DFT results

formula	symmetry	system	method	calculated energy gap [eV]	observed
AlB₈InP₆Sb₄	Pm, #6	[010] axis strained uniaxially by +1%	HSE06	0.84	-
HfSSe₇Sn₃	Cm, #8	[010] axis strained uniaxially by +0.5%	GW (G₀W₀@r²SCAN)	0.62	-
barium zincate	P3₁21, #152	-	r²SCAN+rVV10	2.81	-
Al₄As₄B₃P₃	R3m, #160	[0001] axis strained uniaxially by -0.75%	r2SCAN	0.78	-
wurtzite ZnSe	P63mc	started as wurtzite	GW (G₀W₀@r²SCAN)	2.63	band gap = 2.8 eV (wurtzite, 0 K, direct)
ScHI2	R3m	+4.5% shear strain between [1-100] and [0001]	mBJ	2.52	-
AsCdInTe	R3m, #160	-	HSE06	0.38	-
molybdenum diphosphide	Cmc2₁, #36	under uniaxial strain of +1.5% in the [100] direction, other dimensions fixed	HSE06	0.00	unstrained MoP2 (orthorhombic Cmc21): band gap = 0 eV (metallic, no gap)
CdMgSe₂	P-4m2, #115	-	PBEsol	1.33	-
VWTiHf2N5	Imm2	-	HSE06	0.00	-
Ca₄GeSe₄Te	I4/m, #87	-	N12	1.32	-
NaCa3Ta2O9	P-3m1	-	r2SCAN	0.00	-